Calculations on CdH$_{2}$F$_{4}$ (space group Fddd) with DD-RSH-CAM yield a computed band gap of 10.95 eV.
With AM05, we obtain for MoRu$_{2}$Zn (space group Fm$\bar{3}$m) a volume of 13.7 Å³ per atom.
Calculations on Hf$_{2}$Si$_{2}$CGe$_{3}$ (space group Cmm2) with PET-OMAD-S (machine-learned potential) (remark: without LO-TO splitting) yield a top optical phonon of 740 cm⁻¹.
With HSE06@PBE, we obtain for cadmium metastannate (space group R32) a computed band gap of 2.03 eV. When CdSnO3 (Pnma) is measured, the band gap is 3.0 eV (powder).
Calculations on Au$_{2}$AlGaSe$_{4}$ (space group I222) (at the lattice parameters of Au$_{2}$AlGaS$_{4}$) with evGW@r²SCAN yield a computed smallest direct gap of 1.017 eV.
With PBEsol, we obtain for Sc$_{3}$Co$_{2}$Zn (space group P4/mmm) (ferromagnetic (110) sheets with alternating magnetization) a volume of 15.7 Å³ per atom.
With HSE06, we obtain for InYS$_{2}$ (space group Cmme) a density of states within about 0.4 eV of the Fermi level of 0.098 states/eV per atom.
Calculations on Ag$_{2}$SnPbTe$_{4}$ (space group Fmm2) with PET-OMat-S (machine-learned potential) (remark: without LO-TO splitting) yield a top optical phonon of 165 cm⁻¹.
With MACE-MPA-0 (machine-learned potential), we obtain for FePt5 (space group P4/mmm) a volume of 15.2 Å³ per atom.
With DSH, we obtain for ZrS2 (space group P63mc) a computed band gap of 2.09 eV. In the lab, ZrS2 (1T octahedral layered, P-3m1) shows a band gap of 1.68 eV.
With r2SCAN, we obtain for AuGa$_{4}$Sb (space group R$\bar{3}$m) a volume of 21.9 Å³ per atom.
Calculations on La$_{2}$Fe$_{2}$CoPtB$_{4}$ (space group C222) (+1.5% strain applied along the [001] axis) with r2SCAN yield a volume of 14.2 Å³ per atom.